Calculated properties

## Al2CO (P-6m2)
LDA results
cell volume per atom: 10.3 Å³ per atom

## NbCo₂Al (P4/mmm, No. 123)
r²SCAN results
cell volume per atom: 12.6 Å³ per atom

## LiGaO₂ (P4/mmm, No. 123)
PBE results
cell volume per atom: 8.7 Å³ per atom
expt.: LiGaO2 (Pna21): volume = 10.75 Å³/atom (diffraction)

## CdBiS₂I (C2/m, No. 12)
MACE-MPA-0 (machine-learned potential) results
cell volume per atom: 28.4 Å³ per atom

## WMo3 (P4/mmm)
EAM (force field) results
cell volume per atom: 15.8 Å³ per atom

## BaPbTi₂O₆ (I4mm, No. 107)
LDA results
cell volume per atom: 12.2 Å³ per atom

## CoAl (P-6m2, No. 187)
MACE-MPA-0 (machine-learned potential) results
cell volume per atom: 12.1 Å³ per atom

## AuCuSn₂ (Pnnm, No. 58)
PBE results
cell volume per atom: 21.7 Å³ per atom

## ZrTi3O8 (I-42m)
PET-MAD-S 1.6 (machine-learned potential) results
cell volume per atom: 10.3 Å³ per atom

## ordered CuIn₀.₅Al₀.₅O₂ (P-3m1, No. 164)
MACE-MPA-0 (machine-learned potential) results
cell volume per atom: 12.3 Å³ per atom

## AuAg (R-3m, No. 166)
PET-MAD-S 1.6 (machine-learned potential) results
cell volume per atom: 17.6 Å³ per atom

## Ba₃SiO₅ (I4/mcm, No. 140)
MACE-MPA-0+D3(BJ) (machine-learned potential) results
cell volume per atom: 17.0 Å³ per atom
expt.: volume = 16.62 Å³/atom (diffraction)

## rutile WO₂ (P4₂/mnm, No. 136)
LDA results
cell volume per atom: 10.8 Å³ per atom
expt.: WO2 (P21/c): volume = 11.09 Å³/atom (diffraction)

## ZrTa (Cmmm, No. 65)
SevenNet-l3i5 (machine-learned potential) results
cell volume per atom: 20.3 Å³ per atom

## Ca₅CdO₆ (P2/m, No. 10)
MACE-MPA-0 (machine-learned potential) results
cell volume per atom: 14.0 Å³ per atom

## ordered Mg₀.₂₅Zn₀.₇₅O (Cm, No. 8)
PBE results
cell volume per atom: 12.3 Å³ per atom

## PbSb₂O₆ (P-31m, No. 162)
r²SCAN results
cell volume per atom: 14.7 Å³ per atom
expt.: volume = 14.54 Å³/atom (diffraction)

## Ge₂Sb₂Te₅ (Cm, No. 8)
PET-MAD-S 1.6 (machine-learned potential) results
cell volume per atom: 31.8 Å³ per atom

## Pt₂Si (P-62m, No. 189)
r²SCAN results
cell volume per atom: 14.6 Å³ per atom
expt.: Pt2Si (I4/mmm): volume = 15.49 Å³/atom (diffraction)

## ordered Hf₀.₅Zr₀.₅O₂ (I4₁/a, No. 88)
SevenNet-0 (machine-learned potential) results
cell volume per atom: 11.5 Å³ per atom

## Pb₃GeSn₂ (P3m1, No. 156)
PBEsol results
cell volume per atom: 35.9 Å³ per atom

## Pt6CoPdSi8 (Pm)
PBE results
cell volume per atom: 14.8 Å³ per atom

## tetragonal SrSnO₃ (I4/mcm, No. 140)
rSCAN results
cell volume per atom: 13.3 Å³ per atom
expt.: SrSnO3 (Pnma): volume = 13.07 Å³/atom (diffraction)

## In₂AlP₃ (P3m1, No. 156)
PBE results
cell volume per atom: 24.4 Å³ per atom